First-principles data

crystal  symmetry  system  theory  remark  result  observed
orthorhombic Sc$_3$Se$_2$S(100) surface  No. 71  thickness t = 5.6 Å  HSE06  doubtful: it includes the strain energy of another functional's geometry  surface energy 0.88 J/m2  -
monoclinic CaFeO$_2$Cl(100) surface  No. 12  thickness t = 14.1 Å  HSE06  not the ground state  largest spin moment on one atom 4.054 μB  -
Co3Si  P63/mmc  Li substituting for Si, 25% Li  r2SCAN  -  spin polarisation near the Fermi level -59.76 %; largest spin moment on one atom 1.791 μB  -
rhombohedral Ca$_4$IrO$_6$  No. 167  Sb substitutional on Ca (8-fold site), 1 of 16 replaced  PET-OMat-S (machine-learned potential)  -  substitution energy 4.19 eV  -
rhombohedral Sc$_8$AlIn$_3$Se$_4$  No. 166  -  SevenNet-l3i5 (machine-learned potential)  -  bulk modulus 80 GPa  -
tetragonal Ag$_2$ZnGeTe$_4$  No. 121  Bi substitutional on Te, 1 of 16 replaced  PBEsol  -  substitution energy 0.93 eV  -
orthorhombic Pd$_4$NiCuSn$_2$  No. 47  neutral Sn antisite on the Pd site (site 1 of 3), simulation box of 32 atoms  PBEsol  -  density of states within about 0.4 eV of the Fermi level 0.487 states/eV per atom  -
Cd5SSeTe3  Cm  neutral Se interstitial, 30-atom cell  r2SCAN  -  largest shift of a host atom 1.161 Å  -
tetragonal TiAgAl$_2$  No. 119  -  HLE17  -  density of states within about 0.2 eV of the Fermi level 0.891 states/eV per atom; mean Fermi velocity 3.252 10⁵ m/s  -
Zr$_3$C$_2$Sn MAX phase  -  Mo substitutional on Zr (3-fold site), 1 of 18 replaced  MS-PBEl  -  density of states within about 0.4 eV of the Fermi level 0.334 states/eV per atom  -
orthorhombic Mg$_2$Cd$_3$Se$_2$Te$_3$(100) surface  No. 44  thickness t = 8.9 Å  HSE06  doubtful: the cells may differ in a second way, such as a distortion that only some of them made, so their differences needn't come from the stated change  surface energy 0.29 J/m2  -
tetragonal Mg$_5$NiZn$_4$(110) surface  No. 123  thickness t = 4.5 Å  PBEsol  doubtful  density of states within about 0.2 eV of the Fermi level 0.453 states/eV per atom  -
MnP-type VS  -  -  PBEsol  -  volume 13.0 Å³/atom  volume 14.11 Å³/atom (diffraction)
tetragonal PbPdF$_4$  No. 140  neutral native Pd interstitial, relative to the pure elements, supercell of 24 atoms  PBEsol  -  defect formation energy 2.42 eV  -
Mo4InGeC2  P-6m2  (11-20) surface, 6.2 Å film  r2SCAN  -  mean distance to the nearest neighbour 2.208 Å; distance between the film's outermost nuclei 5.012 Å; shortest distance between two atoms 1.990 Å  -
hexagonal HfPtAl  No. 190  -  rVV10  -  density of states within about 0.4 eV of the Fermi level 0.419 states/eV per atom  -
Y8InGa3O2  Pm  -  PBEsol  -  volume 24.0 Å³/atom  -
monoclinic TaW$_3$S$_5$Te$_3$  No. 6  neutral Te vacancy (site 1 of 3), relative to the pure elements, supercell of 24 atoms  LDA  doubtful: it includes the strain energy of another functional's geometry  defect formation energy 2.68 eV  -
211 MAX phase Nb$_2$AlC  -  Y substitutional on Nb, 1 of 16 replaced  mBEEF  -  density of states within about 0.4 eV of the Fermi level 0.353 states/eV per atom  -
tetragonal Hf$_2$Ge  No. 140  Cr substitutional on Hf, 1 of 16 replaced  PBEsol  -  density of states within about 0.4 eV of the Fermi level 0.483 states/eV per atom; spin polarisation near the Fermi level 5.12 %; net spin moment of the cell 0.373 μB; largest spin moment on one atom 0.960 μB  -
m-HfO$_2$(110) surface  -  thickness t = 10.8 Å  LDA  -  electron affinity 2.41 eV  HfO2 (phase not stated): electron affinity 2.7 eV
Cs2BaSn2Te4  C2/m  -  r2SCAN  -  lattice constant a 19.64 Å; lattice constant b 4.566 Å; lattice constant c 9.799 Å  -
Sc2CuSe  P21/m  Te substituting for Se, 1 in 8  PBEsol  doubtful: it relaxed to a cell whose proportions differ from the given one's by over 8%  density of states within about 0.4 eV of the Fermi level 0.724 states/eV per atom  -
tetragonal AlZrTaO$_6$(100) surface  No. 102  thickness t = 9.3 Å  MS0  -  electron affinity 4.33 eV  -
rhombohedral Mg$_2$CdZn$_2$Se$_5$(11-20) surface  No. 160  thickness t = 6.2 Å  HLE16  -  electron affinity 4.11 eV  -
orthorhombic MgPd$_2$(001) surface  No. 62  thickness t = 4.1 Å  PET-OMat-S (machine-learned potential)  -  surface energy 1.28 J/m2  -
monoclinic SrCa$_5$O$_6$(010) surface  No. 12  thickness t = 15.4 Å  PBEsol  -  electron affinity 1.39 eV  -
tetragonal Cs$_2$PtH$_4$(100) surface  No. 136  thickness t = 15.2 Å  TPSS  -  electron affinity 0.96 eV  -
GeSiC2  Ama2  (100) surface, 7.9 Å film  r2SCAN  -  ionization energy 4.89 eV  -
tetragonal Sc$_5$CoNi$_4$  No. 123  -  HISS  -  computed band gap 0.00 eV  -
Ti3Ni2Si4  C2/m  (001) surface, 13.6 Å film  AM05  -  density of states within about 0.2 eV of the Fermi level 0.608 states/eV per atom  -
InAuZrTe$_3$  -  (010) surface slab, around 8 Å in thickness, indices relative to the ordered structure's axes, outermost In exchanged for Ag  PBEsol  -  mean distance to the nearest neighbour 2.792 Å; height between the outermost atoms 4.263 Å; distance from a replaced site to the nearest atom of the rest of the film 2.764 Å  -